DFT results

PET-OMAD-S (machine-learned potential) gives RhLiZnGa (Pm) (superlattice with a 1 + 1 repeat) a volume per atom of 13.5 Å³/atom.

Experiment gives RhIn (Pm-3m) a volume of 16.32 Å³/atom (diffraction). MACE-MPA-0 (machine-learned potential) predicts that B2 RhIn has a volume per atom of 17.0 Å³/atom.

Experiment gives Pt3Ga (P4/mbm) a volume of 14.76 Å³/atom (diffraction). PBEsol predicts that L12 Pt3Ga has a volume per atom of 14.7 Å³/atom.

PET-MAD-S 1.6 (machine-learned potential) gives AlVO4 (Fd-3m) a volume per atom of 10.9 Å³/atom.

vdW-DF3-opt1 predicts that VCr2 (Fd-3m) has a volume per atom of 12.2 Å³/atom.

As measured, RhLi2Ga (F-43m) has a volume of 13.72 Å³/atom (diffraction). r2SCAN gives RhLi2Ga (P2_1/m) a volume per atom of 13.7 Å³/atom.

MACE-MPA-0 (machine-learned potential) gives MnVRh2 (P4/mmm) (superlattice with a 2 + 2 repeat) (remark: not the ground state) a volume per atom of 14.0 Å³/atom.

PBEsol predicts that Sc6AsPS4 (Pmmn) (superlattice with a 2 + 2 repeat) has a volume per atom of 17.8 Å³/atom.

In experiments on Cu2CdGeS4 (Pmn21), the volume is 19.85 Å³/atom (diffraction). PBEsol gives stannite Cu2CdGeS4 a volume per atom of 19.5 Å³/atom.

MS2 gives Pb2Sb2O4ICl (Amm2) a volume per atom of 20.2 Å³/atom.

Measurements on CdSe (P63mc) find a volume of 28.05 Å³/atom (diffraction). CHGNet 0.3.0 (machine-learned potential) gives CdSe (Fm-3m) a volume per atom of 24.3 Å³/atom.

r2SCAN predicts that BaSrS6 (Pc) (superlattice with a 2 + 2 repeat) has a volume per atom of 26.9 Å³/atom.

In the lab, AuCu3 (Pm-3m) shows a volume of 13.08 Å³/atom (diffraction). r2SCAN gives AuCu3 (I4/mmm) a volume per atom of 13.1 Å³/atom.

Measurements on InCl (P213) find a volume of 29.56 Å³/atom (diffraction). HISS gives InCl (Fm-3m) a volume per atom of 33.0 Å³/atom.

PET-OMat-S (machine-learned potential) predicts that GdCu2 (Imma) has a volume per atom of 18.3 Å³/atom.

r²SCAN+rVV10 predicts that MnPtS4 (C2/m) has a volume per atom of 18.8 Å³/atom.